DFT results

[GGA-PBEsol] tetragonal Fe2KAs2 (space group I4/mmm), uniaxially strained by +1% along [100]: mean atomic volume = 18.9 Å^3/atom
[EAM (force field)] hexagonal NiFe7 (space group P-6m2): mean atomic volume = 11.8 Å^3/atom
[GGA-PBEsol] ScNaSi2O6 pyroxene: mean atomic volume = 11.5 Å^3/atom; vs experimental value: volume 11.38 Å³/atom (diffraction)
[GGA-PBE] tetragonal Al2CuCo (space group P4/mmm), pressurized to 8 GPa: mean atomic volume = 11.9 Å^3/atom
[vdW-DF-C09] 1T-stannic sulfide: mean atomic volume = 22.5 Å^3/atom
[GGA-PBEsol] orthorhombic GeSc2Te4 (space group Cmme): mean atomic volume = 27.8 Å^3/atom
[GGA-PBE] tetragonal SnCsClI2 (space group P4/mmm): mean atomic volume = 45.0 Å^3/atom
[GGA-PBEsol] calcite-type nitrate of soda, uniaxially strained by -1% along [11-20]: mean atomic volume = 12.4 Å^3/atom; vs experimental value: unstrained NaNO3 (R-3c): volume 12.48 Å³/atom (293 K, diffraction)
[rVV10] trigonal InBSb2 (space group P3m1): mean atomic volume = 26.9 Å^3/atom
[GGA-PBEsol] tetragonal SnAl2BaO6 (space group P4/mmm), pressurized to 12 GPa: mean atomic volume = 10.0 Å^3/atom
[PET-MAD-S 1.6+D3(BJ) (machine-learned potential)] rhombohedral InBi3S3Se3 (space group R3m), biaxial ε∥ = -1%, (001) plane: mean atomic volume = 26.1 Å^3/atom
[PET-MAD-S 1.6 (machine-learned potential)] tetragonal SnGePb6 (space group P-42m), biaxial ε∥ = +0.75%, (001) plane: mean atomic volume = 38.4 Å^3/atom
[MACE-MPA-0 (machine-learned potential)] trigonal SnSiC2 (space group P3m1), biaxial ε∥ = +1.2%, (0001) plane: mean atomic volume = 13.7 Å^3/atom
[GGA-PBEsol] monoclinic Al5Ru3Mo3 (space group Cm): mean atomic volume = 14.5 Å^3/atom
[GGA-PBEsol] monoclinic Al2Ga2N3As (space group Pm), uniaxially strained by -2% along [100]: mean atomic volume = 13.2 Å^3/atom
[GGA-PBEsol] orthorhombic FeAs2 (iron diarsenide) (space group Pnnm): mean atomic volume = 14.8 Å^3/atom; vs experimental value: volume 15.24 Å³/atom (diffraction)
[GGA-PBE] cubic perovskite strontium cobaltate (space group Pm-3m): mean atomic volume = 11.3 Å^3/atom; vs experimental value: volume 11.23 Å³/atom (diffraction)
[SevenNet-0 (machine-learned potential)] CdZn3Te4 (space group P-43m): mean atomic volume = 31.1 Å^3/atom
[PET-OMat-S (machine-learned potential)] hexagonal CrN (chromium(III) nitride) (space group P63/mmc): mean atomic volume = 8.2 Å^3/atom; vs experimental value: CrN (Fm-3m): volume 8.92 Å³/atom (diffraction)
[MACE-MPA-0 (machine-learned potential)] monoclinic Lu2La2N3F3 (space group Pm): mean atomic volume = 16.1 Å^3/atom
[LDA] trigonal Se (elemental selenium) (space group P3121), biaxial ε∥ = -1%, (0001) plane: mean atomic volume = 22.7 Å^3/atom; vs experimental value: unstrained Se (P3121): volume 26.10 Å³/atom (diffraction)
[LDA] Li4BaMgSi2 (space group Pmm2), -1.2% biaxial strain in the (100) plane: mean atomic volume = 19.5 Å^3/atom
[GGA-PBEsol] tetragonal Cu2VGe (space group P4/mmm): mean atomic volume = 12.6 Å^3/atom
[PBE+D3(BJ)] MoReS3Te (space group P3m1): mean atomic volume = 18.4 Å^3/atom
[r2SCAN+D4] rhombohedral AgMg (space group R-3m), biaxial ε∥ = -3%, (0001) plane: mean atomic volume = 17.5 Å^3/atom; vs experimental value: unstrained AgMg (Pm-3m): volume 16.85 Å³/atom (diffraction)
[SevenNet-l3i5 (machine-learned potential)] Na2Mg2CS (space group P4mm), +1.5% biaxial strain in the (001) plane: mean atomic volume = 18.6 Å^3/atom
[GGA-PBE] tetragonal Ru2TaTi (space group P4/mmm), uniaxially strained by -0.5% along [001]: mean atomic volume = 15.2 Å^3/atom
[MACE-MPA-0 (machine-learned potential)] Hf3ZrO8 (space group P2/m): mean atomic volume = 12.9 Å^3/atom
[GGA-PBEsol] tetragonal germanium(IV) oxide: mean atomic volume = 9.4 Å^3/atom; vs experimental value: volume 9.26 Å³/atom (diffraction)
[GGA-PBEsol] wurtzite cadmium monosulfide (space group P63mc), uniaxially strained by +2.4% along [0001]: mean atomic volume = 24.9 Å^3/atom; vs experimental value: unstrained CdS (P63mc): volume 25.12 Å³/atom (diffraction)
[r²SCAN] TaVMoO8 (space group Cm), -1% uniaxial strain along [001]: mean atomic volume = 13.3 Å^3/atom
[GGA-PBEsol] Pd2Au (space group Immm): mean atomic volume = 15.3 Å^3/atom